First-principles data

With PBE, we obtain for cubic perovskite O3SrZr (at 2.5 GPa) a volume per atom of 14.3 Å³ per atom. In the lab, O3SrZr (Pnma) at ambient pressure shows a volume of 13.79 Å³/atom (diffraction).

With PBE+D3(BJ), we obtain for trigonal BrNV (P-3m1, no. 164) a formation enthalpy of -0.30 eV per atom.

Calculations on tetragonal HfO6Sr2Zr (P4/mmm, no. 123) with LDA yield a computed minimum vertical band gap of 3.618 eV.

Calculations on Ga5AlAs6 (Cm) with PBE yield a directional harmonic mean hole mass ⟨1/m_h*⟩⁻¹ of 0.065 m₀.

Calculations on zinc-blende AsGa (-0.8% uniaxial strain along [110]) with bond-order (force field) yield an E_strained − E_unstrained of 0.492 meV per atom and a uniaxial stress (+ tensile, − compressive) of -0.868 GPa.

With PBEsol, we obtain for orthorhombic Cs2MnS2 (Ibam, no. 72) (+1.5% uniaxial strain along [001]) a volume per atom of 31.9 Å³ per atom. When unstrained Cs2MnS2 (Ibam) is measured, the volume is 33.54 Å³/atom (diffraction).

Calculations on tetragonal BaO6SrTi2 (P4/mmm, no. 123) (+2.4% biaxial strain in the (100) plane) with PBEsol (remark: without LO-TO splitting) yield a highest phonon wavenumber at q = 0 (without LO–TO splitting) of 646 1/cm.

With LAK, we obtain for MnFePtNi (Pmmm) (+2.4% biaxial strain in the (010) plane) a net magnetic moment μ of 2.03 μB/atom.

Calculations on pyrite-type RuS2 (Pa-3, no. 205) (+1.5% biaxial strain in the (001) plane) with PET-OMat-S (machine-learned potential) yield an E_strained − E_unstrained of 8.845 meV per atom and a ⟨σ_∥⟩ (tension positive) of 6.128 GPa.

Calculations on monoclinic C3GeSi4 (Pm, no. 6) (+1% biaxial strain in the (001) plane) with PBEsol yield a lattice constant a of 5.462 Å, a cell parameter along the b axis of 3.219 Å, a c lattice constant of 5.748 Å, a D_calc of 3.632 g/cm³, a mean nearest-neighbour (NN) spacing of 1.958 Å and a shortest Si–neighbor distance in the first coordination shell of 1.860 Å.

With MACE-MPA-0 (machine-learned potential), we obtain for trigonal Ag5Co4Sn3 (P3m1, no. 156) a single-crystal elastic constant C44 of 14.81 GPa.

With PBE, we obtain for Ga3Li (Pm-3m) a density of states within about 0.2 eV of the Fermi energy of 0.378 states/eV per atom.

With PET-MAD-S 1.6 (machine-learned potential), we obtain for orthorhombic As2In3P (Cmc2_1, no. 36) a bulk elastic modulus of 59 GPa.

Calculations on HgSbO2 (R-3m) with SevenNet-0 (machine-learned potential) (remark: doubtful: it relaxed to a cell whose proportions differ from the given one's by over 8%) yield a bulk elastic modulus of 16 GPa.

With MACE-MPA-0 (machine-learned potential), we obtain for L12 Pt3Sn (Pm-3m) (at 7.5 GPa) a lowest optical-branch frequency at the BZ center (negative for an imaginary mode) of 92.79 1/cm.

With HSE06@PBE, we obtain for monoclinic AsAu2BiO8 (C2, no. 5) (+3% uniaxial strain along [100], other dimensions held) a computed minimum vertical band gap of 2.496 eV.

Calculations on tetragonal AgMo (P4/mmm, no. 123) (+2.4% biaxial strain in the (001) plane) with AM05 yield a density of states within about 0.2 eV of the Fermi energy of 0.756 states/eV per atom, an average band velocity magnitude at E_F of 5.712 10⁵ m/s and a ⟨σ_∥⟩ (tension positive) of 7.634 GPa.

Calculations on Li7Mn4RhO12 (C2) with MACE-MPA-0 (machine-learned potential) (remark: without LO-TO splitting) yield a highest phonon wavenumber at q = 0 (without LO–TO splitting) of 613 1/cm.

With PBE, we obtain for tetragonal GeN8Si4Zr (I-4, no. 82) a volume per atom of 11.0 Å³ per atom.

With PBEsol, we obtain for monoclinic ordered Sn0.25Si0.75O2 (C2, no. 5) (at 6 GPa) a maximum first-shell bond length around silicon of 1.641 Å and a ΔV/V_0 of -23.33 %.

With PBEsol+D3, we obtain for zinc-blende ClCu (started as R3m) (remark: doubtful: it includes the strain energy of another functional's geometry) an energy difference ΔE with respect to the wurtzite phase of -0.27 meV per atom.

Calculations on tetragonal GeLi2PbS4 (I-4, no. 82) with PBE+D3 yield an electron band mass of 0.93 m₀.

Calculations on cubic ordered ZnS0.5Se0.5 (F-43m, no. 216) with PBEsol+D3(BJ) yield a configurational energy (R3m ordering taken as zero) of -0.101 meV per atom.

With PBEsol, we obtain for monoclinic PdSi2Ti (P2_1/m, no. 11) (+1.2% shear strain between [001] and [010]) a mean nearest-neighbour (NN) spacing of 2.419 Å, a shortest Ti–neighbor distance in the first coordination shell of 2.554 Å and a maximum first-shell bond length around titanium of 2.737 Å.

With PBEsol, we obtain for hexagonal Ag3AuIn2 (P-6m2, no. 187) (+1.2% biaxial strain in the (0001) plane) a relative change in the (0001) interplanar spacing of -0.646 %.

Calculations on MgCdGa4O8 (F-43m) (+1% biaxial strain in the (001) plane) with PBE yield an E_strained − E_unstrained of 1.028 meV per atom and a ⟨σ_∥⟩ (tension positive) of 1.560 GPa.

With PBEsol, we obtain for Mg3Sn (Pm-3m) a density of states within about 0.2 eV of the Fermi energy of 0.401 states/eV per atom, an average band velocity magnitude at E_F of 9.510 10⁵ m/s, an arithmetic mean of the Voigt and Reuss shear moduli of 25.70 GPa, a Hill Young's modulus E_H of 64.94 GPa, a single-crystal elastic constant C11 of 82.82 GPa and a single-crystal elastic constant C12 of 27.19 GPa.

Calculations on monoclinic MoSe4Te4W3 (Pm, no. 6) (+2.4% uniaxial strain along [100]) with r²SCAN+rVV10 yield a computed band gap of 0.87 eV.

Calculations on cubic RuTi (Pm-3m, no. 221) (on the lattice of ZrRu) with PBEsol yield a mean nearest-neighbour (NN) spacing of 2.799 Å and a ⟨d⟩ from the Ti site to its 8 NNs of 2.799 Å.

Calculations on trigonal O2Ti (P3_121, no. 152) (+1% uniaxial strain along [11-20]) with PBE+U (remark: doubtful) yield a directional harmonic mean hole mass ⟨1/m_h*⟩⁻¹ of 1.737 m₀. Experiment gives unstrained O2Ti (anatase, I41/amd) a hole mass of 0.8 m_e.

With PBE, we obtain for hexagonal AuO2Pb (P6_3/mmc, no. 194) (+0.8% uniaxial strain along [0001]) a mean lateral strain ε_lat of -0.433 %.

With r2SCAN, we obtain for monoclinic S2Zr (P2_1/c, no. 14) (remark: doubtful: it includes the strain energy of another functional's geometry) an energy per atom referenced to the P42/nmc structure of -171.1 meV per atom.